Computed values

SnSi11 [Pmm2] (on the lattice of GeSi11) was studied in r2SCANh, where its calculated direct band gap equals 0.818 eV.
Within HSE12, hexagonal NaBrF2 [No. 194] (on the lattice of NaClF2) is found to have a calculated direct band gap of 3.607 eV.
Within HSE06 hybrid DFT, trigonal LiInTe2 [No. 164] is found to have a calculated direct band gap of 1.512 eV. Measurements on LiInTe2 (chalcopyrite, I-42d) find a band gap of 1.46 eV.
orthorhombic PbSi2Ge3 [No. 44] was studied in HSE06 hybrid DFT (remark: doubtful), where its calculated direct band gap equals 0.465 eV.
Within DD-r2SCANH, rhombohedral Ba3V2O8 [No. 166] (-1% biaxial strain in the (0001) plane) is found to have a calculated direct band gap of 6.845 eV. As measured, unstrained Ba3V2O8 (R-3m) has an optical gap of 3.57 eV (powder, diffuse reflectance edge).
Sc4InAlN6 [Amm2] was studied in r2SCAN meta-GGA, where its calculated direct band gap equals 1.161 eV.
Within r2SCAN meta-GGA, tetragonal GaAl2P2As [No. 119] (+4.5% uniaxial strain along [110], other dimensions held) is found to have a calculated direct band gap of 1.831 eV.
Within evGW0@r2SCAN, cubic TaIrSi [No. 216] is found to have a calculated direct band gap of 2.131 eV.
Within HISS, trigonal InGa5P5Sb [No. 156] is found to have a calculated direct band gap of 0.758 eV and an orientationally averaged effective hole mass (harmonic average) of 0.223 m₀.
Within DD-PBE0+SOC, HgZn3S2Se2 [Pm] (+3% uniaxial strain along [100], other dimensions held) is found to have a calculated direct band gap of 1.567 eV.
Within r2SCAN-L, trigonal CaAs2O6 [No. 162] is found to have a calculated direct band gap of 4.073 eV.
tetragonal Cu2AlBSe4 [No. 82] was studied in B3LYP, where its calculated direct band gap equals 2.973 eV.
tetragonal LiNaMoO4 [No. 82] was studied in HSE06 hybrid DFT, where its calculated direct band gap equals 6.240 eV.
orthorhombic In2TeS [No. 31] (+2.4% uniaxial strain along [001]) was studied in HSE06 hybrid DFT, where its calculated direct band gap equals 1.693 eV.
Within r2SCAN+SOC, In2ZrF6 [C2/m] (+2% uniaxial strain along [100], other dimensions held) is found to have a calculated direct band gap of 3.352 eV.
Within HSEsol, rhombohedral Mg2ScTaO6 [No. 146] is found to have a calculated direct band gap of 6.133 eV.